Calculated properties

BaSb2O4 (C2/m) | r2SCAN+rVV10 shifted to the HSE06 gap | direct optical absorption onset E_onset at 1 μm⁻¹ 4.30 eV | calculated absorption edge offset above Eg 0.23 eV | direct optical absorption onset E_onset at 10 μm⁻¹ 4.52 eV | α_dir(589 nm) 0.00 per μm | ideal PCE at 0.5 μm absorber thickness (direct transitions only) 0.0 %
Sr13Ni2 (#2) | DFT (r2SCAN) | shortest Sr–Ni bond length 2.94 Å | nearest-neighbour Sr–Sr distance 4.14 Å
C15H13Cl2NO2 (#2) | r2SCAN+rVV10 shifted to the HSE06 gap | n∞ 1.80 | high-frequency dielectric constant 3.25 | index of refraction n for 589 nm light 1.85 | static electronic birefringence 0.257 | birefringence value (Δn) at λ = 589 nm 0.295 | Abbe number 21
Cs4LiNp3O12 (#139) | r2SCAN+U | 5p orbital population per Cs atom (occupied states) 5.9 | normalized first moment of the occupied Cs 5p projected density of states about the VBM -6.09 eV | 6d orbital population per Np atom (occupied states) 1.7 | normalized first moment of the occupied Np 6d projected density of states about the VBM -3.19 eV | 5f orbital population per Np atom (occupied states) 3.6 | normalized first moment of the occupied Np 5f projected density of states about the VBM -1.61 eV
Mg13Al14 (#229) | DFT (r2SCAN) | nearest-neighbour Al–Al distance 2.77 Å | nearest-neighbour Mg–Mg distance 2.92 Å | shortest Mg–Al bond length 2.99 Å
C13H17FO3S (#4) | r2SCAN+rVV10 | shortest C–H bond length 1.08 Å | nearest-neighbour C–C distance 1.39 Å | shortest C–F bond length 1.41 Å | shortest O–S bond length 1.44 Å | shortest C–O bond length 1.47 Å
LaScFe2Ge2C (#8) | DFT (r2SCAN) | shortest Fe–C bond length 1.82 Å | shortest Fe–Ge bond length 2.36 Å | shortest Sc–C bond length 2.47 Å | shortest La–C bond length 2.76 Å
RbBa2Os3O12 (#166) | DFT (r2SCAN) | ΔHf -1.71 eV per atom
Ca3GaP3 (Pnma) | DFT (r2SCAN) | calculated direct band gap 0.93 eV
Pb2PuCl8 (#12) | r2SCAN+rVV10 | site-projected magnetic moment of Pu 3.83 Bohr magnetons
Ca2Ni4AlSn3 (P-4m2) | DFT (r2SCAN) | resistivity–mean free path product along the worst axis 19.6 ×10⁻¹⁶ Ω m²
Hf4GaC2 (Cmcm) | DFT (r2SCAN) | lightness in the CIE L*a*b* color space 71 | a* 1 | b* coordinate in CIELAB colour space 0.00 | CIELAB chroma 1
TaVSi (#189) | DFT (r2SCAN) | mean atomic volume 14.7 Å^3/atom
ScZrGa (#69) | DFT (r2SCAN) | stiffness matrix element C44 13.9 GPa | stiffness matrix element C55 75.4 GPa | stiffness matrix element C66 52.2 GPa
Cd3AsI3 (#6) | r2SCAN+rVV10 | electron DOS mass mde 0.17 m_e | CB effective density of states at 300 K 1.7e+18 cm⁻³ | energy offset of the second conduction band from the first 0.89 eV | hole effective mass mp* 0.44 m_e | hole density-of-states effective mass 0.93 m_e | valence-band effective DOS at 300 K 2.3e+19 cm⁻³
Ba3MgTiWO9 (#186) | r2SCAN shifted to the HSE06 gap | real part of the refractive index at 589 nm with the electric field perpendicular to c 2.12 | RI at 589 nm (along c) 2.10
TiGeSe3 (#62) | r2SCAN+rVV10 shifted to the HSE06 gap | n∞ 3.74 | high-frequency dielectric constant 14.0 | index of refraction n for 589 nm light 3.56 | static electronic birefringence 0.736 | birefringence value (Δn) at λ = 589 nm 0.616 | direct optical absorption onset E_onset at 1 μm⁻¹ 0.67 eV
BaTiRuO6 (#149) | DFT (r2SCAN) | energy separation to the next valence band of the same spin 0.24 eV
Sr2Cd(BO3)2 (#12) | r2SCAN + spin-orbit coupling | spin-orbit-induced spin splitting in the valence band 0.00 meV | VB spin-splitting coefficient α 0.00 eV Å | energy separation of the spin-split conduction bands 0.00 meV | CB spin-splitting coefficient α 0.00 eV Å
MgZr6Bi2 (P-62m) | DFT (r2SCAN) | reflectance at 450 nm 44 % | reflectance at 550 nm 49 % | reflectance at 633 nm 54 % | reflectance at 650 nm 54 %
RbK2CmV2O8 (#164) | DFT (r2SCAN) | magnitude of e²qQ/h at the K site 1.24 MHz | highest nuclear quadrupole resonance frequency of potassium 0.619 MHz | principal EFG component Vzz at the V site -2.72 ×10²¹ V/m² | EFG asymmetry parameter η at the V site 0.00 | magnitude of e²qQ/h at the V site 3.42 MHz | highest nuclear quadrupole resonance frequency of vanadium 0.732 MHz
Mg5Zr3 (#123) | DFT (r2SCAN) | plasma frequency ωp 3.70 eV | square root of the mean-square Fermi velocity 5.06 ×10⁵ m/s | product of electrical resistivity ρ and carrier mean free path λ 20.9 ×10⁻¹⁶ Ω m² | minimum plasma energy ħω_p 2.69 eV | Drude plasma energy (maximum over directions) 4.12 eV | product of resistivity and electron mean free path along the most favourable axis 16.9 ×10⁻¹⁶ Ω m²
TbRh3B (#221) | DFT (r2SCAN) | mean atomic volume 14.6 Å^3/atom; vs experiment: volume 14.55 Å³/atom (diffraction)
Pd5Cu4Au (#123) | DFT (r2SCAN) | bulk elastic modulus 172 GPa